DFT results

1. Co1 Fe1(010) surface [Cmmm], slab thickness = 10.0 Å: PBE mean density of states in a window of roughly ±0.2 eV centred on E$_F$ 0.981 states/eV per atom, spin polarisation of the electronic states near the Fermi level -66.45 %, largest atomic spin magnetic moment 2.709 μ_B
2. Al1 H1 O2, neutral O monovacancy (V$_{\mathrm{O}}$) (3-fold site) in a sheet, supercell size: 32 atoms: PBEsol vertical height h between the lowest and highest atoms 5.335 angstrom, average outward breathing displacement of the defect's nearest neighbours -1.032 angstrom, largest displacement magnitude among host-lattice atoms 1.037 angstrom
3. rock salt CaS, P-on-S substitution (P$_{\mathrm{S}}$), doped with 6.25% phosphorus: PBEsol unit cell dimension a 5.642 angstrom, mean distance between the dopant and its 6 nearest neighbours 2.848 angstrom, atomic volume change ΔΩ/Ω$_0$ 0.554 %
4. Ge1 Si1 Sn2(11$\bar{2}$0) surface [R3m], 6.4 Å thick hydrogen-passivated film: HSE06 computed direct gap E$_g$,dir 2.063 eV
5. C1 Hf1 N2 Ti2 [Imm2]: r²SCAN+rVV10 mean density of states in a window of roughly ±0.4 eV centred on E$_F$ 0.337 states/eV per atom
6. Co4 Hf1 Mo1 [F$\bar{4}$3m], neutral Co monovacancy (V$_{\mathrm{Co}}$), 24-atom simulation cell, with respect to the elemental phases: PBEsol energy of formation 2.0 eV
7. Nb3 S8 Ta1 [Cmmm]: PBEsol mean density of states in a window of roughly ±0.4 eV centred on E$_F$ 0.525 states/eV per atom
8. Cl4 Cs1 K3 [Pm$\bar{3}$m]: PBE (remark: doubtful) hole effective mass (harmonic mean over directions) 1.401 m0
9. rock salt AgCl, Au-on-Ag substitution (Au$_{\mathrm{Ag}}$), 1/16 substitution: GFN1-xTB (tight binding) computed largest spacing between adjacent energy levels near the Fermi level 1.298 eV, computed gap between the highest occupied and lowest unoccupied levels 1.298 eV [experiment: undoped AgCl (Fm-3m): band gap 3.25 eV]
10. CsCl-type RhAl(110) surface, slab thickness = 10.6 Å: PBE average nearest-neighbour interatomic distance 2.562 angstrom, z$_{max}$ − z$_{min}$ of the slab's atomic positions 8.671 angstrom, minimum atomic pair distance r$_{min}$ 2.516 angstrom
11. Si7 Sn1 [P$\bar{4}$3m], Sb-on-Sn substitution (Sb$_{\mathrm{Sn}}$), 1/4 substitution: PBE substitutional energy 0.4 eV
12. O8 Ti3 V1 [P1], neutral native vanadium interstitial, supercell size: 36 atoms: PW91 M$_{tot}$ per cell 8 μ_B, largest atomic spin magnetic moment 2.123 μ_B
13. orthorhombic PtSi: PBE unit cell dimension a 5.657 angstrom, b 3.635 angstrom, lattice parameter c 5.978 angstrom, density ρ 12.06 g/cm³, average nearest-neighbour interatomic distance 2.437 angstrom, minimum atomic pair distance r$_{min}$ 2.437 angstrom [experiment: a = 5.61, b = 3.6, c = 5.95 Å (powder, X-ray diffraction, on the paper's own axes), density 12.4 g/cm³ (orthorhombic, 298 K)]
14. Al8 As3 In2 P5 Sb2 [Cm]: rSCAN (remark: doubtful: it includes the strain energy of another functional's geometry) formation energy from the elements -0.5 eV per atom
15. 2H-WTe2 [P63/mmc], sheet, 4 layers: PBE computed band gap E$_g$ 0.9 eV [experiment: WTe2 (1T'): band gap 0.06 eV (monolayer, film, epitaxial, approximate, spin-orbit gap, STS and ARPES)]
16. Ga1 In1 N3 Sc1 [P3m1], Hg-on-Ga substitution (Hg$_{\mathrm{Ga}}$), 1/4 substitution: PBE substitutional energy 3.8 eV
17. Bi1 O2 Sc1 Se1 [Cmcm]: r2SCAN V/N 17 A^3/atom
18. C3 Ta2 Ti1(100) surface [C2/m], slab thickness = 13.2 Å: PBEsol work function Φ 3.8 eV
19. Ba3SrSc2Nb2O12 [P4mm]: MACE-MPA-0 (machine-learned potential) (remark: doubtful: the cell and its end members may not have kept one structure) mixing energy relative to Ba$_2$ScNbO$_6$ and Sr$_2$ScNbO$_6$ in the P4/mmm structure -1.196 meV/atom
20. wurtzite GaP(11$\bar{2}$0) surface [P6$_3$mc], slab thickness = 7.7 Å: PW91 E$_{vac}$ − E$_{CBM}$ 3.9 eV [experiment: GaP (zincblende, F-43m): electron affinity 3.65 eV (300 K)]
21. Sb1 Sc1 Se1 Te2 [R3m], freestanding sheet, 2 monolayers: PBE+D3(BJ) (remark: doubtful) mean density of states in a window of roughly ±0.2 eV centred on E$_F$ 0.213 states/eV per atom
22. rhombohedral Al$_4$C$_3$(11$\bar{2}$0) surface [R$\bar{3}$m], slab thickness = 5.0 Å: PBE specific surface energy 1.9 J m-2
23. body-centered cubic K(110) surface, slab thickness = 11.2 Å: PET-MAD-S 1.6 (machine-learned potential) specific surface energy 0.1 J m-2 [experiment: K (bcc, Im-3m): mean surface energy 0.149 J/m²]
24. CdCl2-type CoCl2 [R-3m]: LDA largest atomic spin magnetic moment 2.449 μ_B [experiment: ordered moment 3.1 μB (rhombohedral, for Co, neutron diffraction)]